AgF6Ti in Fm-3m, No. 225; PET-MAD-S 1.6 (machine-learned potential); elastic stiffness c11: 7.03 GPa; elastic stiffness c12: 107.7 GPa; elastic stiffness c44: 2.16 GPa
TiMnPtTl in F-43m; PET-OMat-S (machine-learned potential); elastic stiffness c11: 60.58 GPa; elastic stiffness c12: 89.85 GPa; elastic stiffness c44: 47.36 GPa
Li3AuS2 in R32; SG4; elastic stiffness c11: 41.24 GPa; elastic stiffness c12: 29.78 GPa; elastic stiffness c13: 19.98 GPa; elastic stiffness c33: 33.72 GPa; elastic stiffness c44: -3.37 GPa
ILaO4Y2 in P4/mmm, No. 123, lattice fixed to that of LaBi2O4I; DFT (PBEsol); elastic stiffness c11: 165.3 GPa; elastic stiffness c12: 54.59 GPa; elastic stiffness c13: 15.34 GPa; elastic stiffness c33: 64.64 GPa; elastic stiffness c44: -3.53 GPa
LiScO2 (lithium scandate) in R-3m, No. 166; r2SCAN meta-GGA (remark: doubtful: the cell is unstable against strain in DFT); elastic stiffness c11: 234.3 GPa; elastic stiffness c12: 64.47 GPa; elastic stiffness c13: 46.67 GPa; elastic stiffness c33: 300.1 GPa; elastic stiffness c44: -13.89 GPa
AuPt4Zr5 in P4/mmm, No. 123; r2SCAN meta-GGA (remark: doubtful: the cell is unstable against strain in DFT); elastic stiffness c11: 134.9 GPa; elastic stiffness c12: 160.5 GPa; elastic stiffness c13: 165.8 GPa; elastic stiffness c33: 265.9 GPa; elastic stiffness c44: 82.52 GPa
N4Rb2TiW in I-4, No. 82, lattice fixed to that of K2TiWN4; DFT (PBEsol); elastic stiffness c11: 144.2 GPa; elastic stiffness c12: 54.22 GPa; elastic stiffness c13: 61.58 GPa; elastic stiffness c33: 91.66 GPa; elastic stiffness c44: -50.16 GPa
LaP2 in Fm-3m; AM05 (remark: doubtful: the cell is unstable against strain in DFT); elastic stiffness c11: -24.50 GPa; elastic stiffness c12: 99.14 GPa; elastic stiffness c44: 24.17 GPa
AgIn6NiPd4 in I4/mmm, No. 139; SevenNet-0 (machine-learned potential); elastic stiffness c11: 128.7 GPa; elastic stiffness c12: 87.05 GPa; elastic stiffness c13: 100.2 GPa; elastic stiffness c33: 107.8 GPa; elastic stiffness c44: -31.44 GPa
SeSn3Te2 in R32, No. 155; PET-OMat-S (machine-learned potential); elastic stiffness c11: 22.54 GPa; elastic stiffness c12: 42.55 GPa; elastic stiffness c13: 27.78 GPa; elastic stiffness c33: 98.73 GPa; elastic stiffness c44: 12.87 GPa
Al4PtRh3 in Im-3m, No. 229; HSE06 hybrid DFT (remark: doubtful: the cell is unstable against strain in DFT); elastic stiffness c11: 152.5 GPa; elastic stiffness c12: 244.2 GPa; elastic stiffness c44: 112.5 GPa
F6GaW in F-43m, No. 216; PET-MAD-S 1.6 (machine-learned potential); elastic stiffness c11: 6.48 GPa; elastic stiffness c12: 10.04 GPa; elastic stiffness c44: -5.53 GPa
CoNi7 in R-3m, No. 166; DFT (PBEsol) (remark: doubtful: the cell is unstable against strain in DFT); elastic stiffness c11: 383.9 GPa; elastic stiffness c12: 183.6 GPa; elastic stiffness c13: 108.0 GPa; elastic stiffness c33: 460.8 GPa; elastic stiffness c44: 29.34 GPa
Pt (platinum) in Fm-3m, No. 225; GFN1-xTB (tight binding); elastic stiffness c11: 198.7 GPa; elastic stiffness c12: 189.1 GPa; elastic stiffness c44: -15.49 GPa [experiment: C11 = 347 GPa (cubic, single crystal, 298 K), C12 = 245.8 GPa (single crystal, 300 K, inelastic X-ray scattering), C44 = 76.5 GPa (fcc)]
AsGa2Te in P63/mmc, No. 194; r2SCAN meta-GGA; elastic stiffness c11: 77.13 GPa; elastic stiffness c12: 78.59 GPa; elastic stiffness c13: 43.62 GPa; elastic stiffness c33: 122.2 GPa; elastic stiffness c44: 2.22 GPa
FeTi3 in P63/mmc, No. 194; DFT (PBEsol) (remark: doubtful: the cell is unstable against strain in DFT); elastic stiffness c11: -59.30 GPa; elastic stiffness c12: 333.7 GPa; elastic stiffness c13: 132.5 GPa; elastic stiffness c33: 193.7 GPa; elastic stiffness c44: -182.4 GPa
Al2CF2 in R-3m, No. 166; SevenNet-l3i5+D3(BJ) (machine-learned potential) (remark: doubtful: it relaxed to a cell whose proportions differ from the given one's by over 8%); elastic stiffness c11: 370.2 GPa; elastic stiffness c12: 145.1 GPa; elastic stiffness c13: 72.39 GPa; elastic stiffness c33: 168.2 GPa; elastic stiffness c44: -20.65 GPa
PuCl3 (plutonium trichloride) in P63/mmc, No. 194; DFT (PBEsol) (remark: doubtful: the cell is unstable against strain in DFT); elastic stiffness c11: 45.26 GPa; elastic stiffness c12: 101.2 GPa; elastic stiffness c13: 34.64 GPa; elastic stiffness c33: 145.8 GPa; elastic stiffness c44: 14.17 GPa
AlBGa4N6 in P3m1, No. 156; r2SCAN meta-GGA (remark: doubtful: the cell is unstable against strain in DFT); elastic stiffness c11: 234.6 GPa; elastic stiffness c12: 277.3 GPa; elastic stiffness c13: 98.66 GPa; elastic stiffness c33: 490.5 GPa; elastic stiffness c44: 91.92 GPa
RbBr3 in R-3m; WC; elastic stiffness c11: 10.91 GPa; elastic stiffness c12: 11.51 GPa; elastic stiffness c13: 10.54 GPa; elastic stiffness c33: 19.14 GPa; elastic stiffness c44: -0.46 GPa
PbSe (lead selenide) in R3m, No. 160; r2SCAN meta-GGA; elastic stiffness c11: 48.57 GPa; elastic stiffness c12: 52.08 GPa; elastic stiffness c13: 6.15 GPa; elastic stiffness c33: 42.11 GPa; elastic stiffness c44: 10.02 GPa
AgNb2Pd3 in P4mm, No. 99; r2SCAN meta-GGA (remark: doubtful: the cell is unstable against strain in DFT); elastic stiffness c11: 195.9 GPa; elastic stiffness c12: 230.6 GPa; elastic stiffness c13: 144.8 GPa; elastic stiffness c33: 304.4 GPa; elastic stiffness c44: 73.86 GPa
AlNb2Ti in P42/mmc, No. 131; PET-OMat-S (machine-learned potential); elastic stiffness c11: 118.8 GPa; elastic stiffness c12: 153.2 GPa; elastic stiffness c13: 106.6 GPa; elastic stiffness c33: 185.4 GPa; elastic stiffness c44: 27.40 GPa
HfN2SiV4 in P-6m2, No. 187; DFT (PBEsol) (remark: doubtful: the cell is unstable against strain in DFT); elastic stiffness c11: 316.7 GPa; elastic stiffness c12: 132.7 GPa; elastic stiffness c13: 139.1 GPa; elastic stiffness c33: 344.8 GPa; elastic stiffness c44: -26.70 GPa